Computed values

We ran GGA-PBEsol on VAl (P-6m2) (in the unit cell of TiAl) and found that its density of states within about 0.2 eV of the Fermi energy is 0.813 states/eV per atom and its avg. Fermi velocity v_F is 3.108 10⁵ m/s. Experimentally, PbHfO3 (Pbam) has a volume of 14.12 Å³/atom (diffraction). We ran revPBE on cubic perovskite lead hafnate and found that its mean atomic volume is 15 A^3/atom. We ran GGA-PBEsol on CrNbO4 (chromium niobate) (I-4m2) (+1% biaxial strain parallel to (001)) and found that its density of states within about 0.2 eV of the Fermi energy is 0.128 states/eV per atom, its spin polarization near the Fermi level is 68.22 %, its largest atomic spin magnetic moment is 2.329 Bohr magnetons, its ΔE vs. the undeformed cell is 2.555 meV per atom and its mean biaxial stress (tension positive) is 3.674 GPa. We ran revPBE on Ta3Co3Ge2Si (P-6) and found that its density of states at the Fermi energy is 0.708 states/eV per atom. We ran GGA-PBE on VNiSi (F-43m) and found that its net magnetic moment μ is 0.3 μB per atom. When SnHfSi2O8 (P3m1) is calculated with MACE-MPA-0+D3(BJ) (machine-learned potential), the mean atomic volume is 22 A^3/atom. Experiment gives unstrained HfO2 (P21/c) a volume of 11.53 Å³/atom (diffraction). When polar orthorhombic hafnium oxide (Pca2_1) (-1% biaxial strain parallel to (001)) is calculated with GGA-PBEsol, the mean atomic volume is 11 A^3/atom. When Ru2Cl3Br3 (Amm2) is calculated with rVV10, the first-shell Ru bond distance (max.) is 2.521 Å. When rock-salt HfC (Fm-3m) (at 5 GPa) is calculated with GGA-PBEsol (remark: without LO-TO splitting), the highest Γ-point phonon frequency is 470 cm⁻¹. When orthorhombic platinum silicide (Pnma) (under uniaxial strain of +0.5% in the [100] direction) is calculated with MACE-MPA-0 (machine-learned potential), the ΔE vs. the undeformed cell is 0.225 meV per atom and the uniaxial stress (tension positive) is 0.933 GPa. When IrCo2PtSi4 (Pm) is calculated with GGA-PBEsol, the heat of formation is -0.7 eV/atom. When ZrTi7Si8 (Pmmm) is calculated with PET-OMAD-S (machine-learned potential), the K_0 is 130 GPa. We ran GW (G₀W₀@PBEsol) on ordered Ge0.625Si0.375 (P3m1) (at 2 gigapascals) and found that its theoretical band-gap energy is 0.8 eV. When a 2D form of V3Se4 is calculated with GGA-PBEsol, the net magnetic moment μ is 0.9 μB per atom. We ran GGA-PBEsol on TiMo3 (R-3m) and found that its theoretical band-gap energy is 0.0 eV. As measured, unstrained ZnCr2O4 (Fd-3m) has a volume of 10.32 Å³/atom (298 K, diffraction). We ran rigid-ion Morse (force field) on ZnCr2O4 (Fd-3m) (+1.2% biaxial strain in the (001) plane) (remark: not the ground state) and found that its mean atomic volume is 11 A^3/atom.